With HSEsol, we obtain for fcc Ca in Fm-3m a computed band gap of 0.00 eV. In experiments on Ca (Fm-3m), the band gap is 0 eV (a metal, no gap).

Calculations on hexagonal AgLi2As in P6_3/mmc, #194 with LDA yield a computed band gap of 0.00 eV.